Within SCAN, Y2Zn17 (space group R-3m) (+2.4% uniaxial strain along [0001]) is found to have an average DOS within approximately ±0.4 eV of the Fermi level of 0.217 states/eV per atom.
Within r2SCAN meta-GGA, magnetite (Fe<sub>3</sub>O<sub>4</sub>) (space group Fd-3m, no. 227) (at 8 GPa) is found to have an average DOS within approximately ±0.4 eV of the Fermi level of 0.390 states/eV per atom, a spin polarisation of the electronic states near the Fermi level of -86.16 % and a highest spin magnetic moment among all atomic sites of 3.730 μB. Experiment gives Fe3O4 (Fd-3m) at ambient pressure an ordered moment of 3.82 μB (for Fe, A site, polarized neutron diffraction).
Ti<sub>3</sub>C<sub>2</sub>Al (space group P6<sub>3</sub>/mmc, no. 194) was studied in LDA (VWN), where its average DOS within approximately ±0.4 eV of the Fermi level equals 0.330 states/eV per atom.
Within TPSS, Pb<sub>2</sub>Ag<sub>5</sub>O<sub>6</sub> (space group P-31m, no. 162) is found to have an average DOS within approximately ±0.4 eV of the Fermi level of 0.102 states/eV per atom.
ordered Si<sub>1.5</sub>Ge<sub>0.5</sub>C (space group P3m1, no. 156) (at 0.5 GPa) was studied in DFT-LDA, where its average DOS within approximately ±0.4 eV of the Fermi level equals 0.244 states/eV per atom.
ZrHfAs<sub>2</sub>P<sub>2</sub> (space group Pm, no. 6) was studied in SCAN, where its average DOS within approximately ±0.4 eV of the Fermi level equals 0.151 states/eV per atom.
MoHf<sub>3</sub>N<sub>2</sub> (space group Cc, no. 9) (in the Hf<sub>3</sub>ZrN<sub>2</sub> lattice) was studied in DFT-LDA, where its average DOS within approximately ±0.4 eV of the Fermi level equals 0.520 states/eV per atom.
PbLi (space group Fdd2, no. 43) was studied in PBE+D3(BJ), where its average DOS within approximately ±0.4 eV of the Fermi level equals 0.319 states/eV per atom.
Within WC, Nb<sub>5</sub>ZrN<sub>6</sub> (space group Cmmm, no. 65) is found to have an average DOS within approximately ±0.4 eV of the Fermi level of 0.453 states/eV per atom.
Within DFT (PBE), TiMo2SnSe8 (space group C2/m) (-3% uniaxial strain along [001]) is found to have an average DOS within approximately ±0.4 eV of the Fermi level of 0.502 states/eV per atom.
Within AM05, wurtzite MnO (space group P6<sub>3</sub>mc, no. 186) (non-spin-polarized) is found to have an average DOS within approximately ±0.4 eV of the Fermi level of 0.803 states/eV per atom.
Within optB88-vdW, Ti<sub>4</sub>CaS<sub>8</sub> (space group R-3m, no. 166) is found to have an average DOS within approximately ±0.4 eV of the Fermi level of 0.478 states/eV per atom.
Within TPSS, ordered W<sub>0.5</sub>Mo<sub>0.5</sub>N (space group Cc, no. 9) (+0.5% equibiaxial strain in (010)) is found to have an average DOS within approximately ±0.4 eV of the Fermi level of 0.349 states/eV per atom.
Mo<sub>3</sub>NbSe<sub>8</sub> (space group Pmm2, no. 25) was studied in DFT-LDA, where its average DOS within approximately ±0.4 eV of the Fermi level equals 0.277 states/eV per atom.
Within r2SCAN meta-GGA, In<sub>6</sub>Ni<sub>4</sub>Rb (space group P-6m2, no. 187) (in the RbAu<sub>4</sub>In<sub>6</sub> lattice) is found to have an average DOS within approximately ±0.4 eV of the Fermi level of 0.654 states/eV per atom.
CdGeS2 (space group I4/mcm) (on the lattice of CdSnS2) was studied in LAK, where its average DOS within approximately ±0.4 eV of the Fermi level equals 0.290 states/eV per atom.
TaZr<sub>3</sub>S<sub>8</sub> (space group P2/m, no. 10) was studied in PBE+D3(BJ) (remark: doubtful: the average over energy may be far from the value at the Fermi level itself, and can even change the other way), where its average DOS within approximately ±0.4 eV of the Fermi level equals 0.262 states/eV per atom.
Within LAK, HfMn6Sn6 (space group P6/mmm) (+1.5% biaxial strain in the (0001) plane) is found to have an average DOS within approximately ±0.4 eV of the Fermi level of 0.647 states/eV per atom, a spin polarisation of the electronic states near the Fermi level of -40.68 % and a highest spin magnetic moment among all atomic sites of 3.540 μB. Measurements on unstrained HfMn6Sn6 (P6/mmm) find an ordered moment of 2.18 μB (powder, for Mn, 2 K, neutron diffraction).
MnTe (space group Cmcm, no. 63) (-2.4% [010] uniaxial strain) was studied in DFT (PBE), where its average DOS within approximately ±0.4 eV of the Fermi level equals 0.546 states/eV per atom and its highest spin magnetic moment among all atomic sites equals 4.180 μB. When unstrained MnTe (NiAs type, P63/mmc) is measured, the ordered moment is 5 μB (for Mn).
WNbSe<sub>4</sub> (space group C2/m, no. 12) (+2% biaxial strain parallel to (100), zero out-of-plane strain) was studied in GFN1-xTB (tight binding), where its average DOS within approximately ±0.4 eV of the Fermi level equals 0.652 states/eV per atom.
GaIn<sub>2</sub>NAs<sub>2</sub> (space group P3m1, no. 156) was studied in DFT (PBE), where its average DOS within approximately ±0.4 eV of the Fermi level equals 0.111 states/eV per atom.
Al<sub>4</sub>Cu<sub>15</sub> (space group P4/mmm, no. 123) (+4.5% biaxial strain parallel to (001), zero out-of-plane strain) was studied in DFT-LDA, where its average DOS within approximately ±0.4 eV of the Fermi level equals 0.316 states/eV per atom, its strain energy per atom equals 45.47 meV atom⁻¹ and its ⟨σ<sub>∥</sub>⟩ (tension positive) equals 12.15 GPa.
RbAgCuBr4 (space group I-4m2) was studied in DFT (PBEsol), where its average DOS within approximately ±0.4 eV of the Fermi level equals 0.197 states/eV per atom.
Within DFT (PBEsol), CuInO (space group Cmme, no. 67) is found to have an average DOS within approximately ±0.4 eV of the Fermi level of 0.166 states/eV per atom.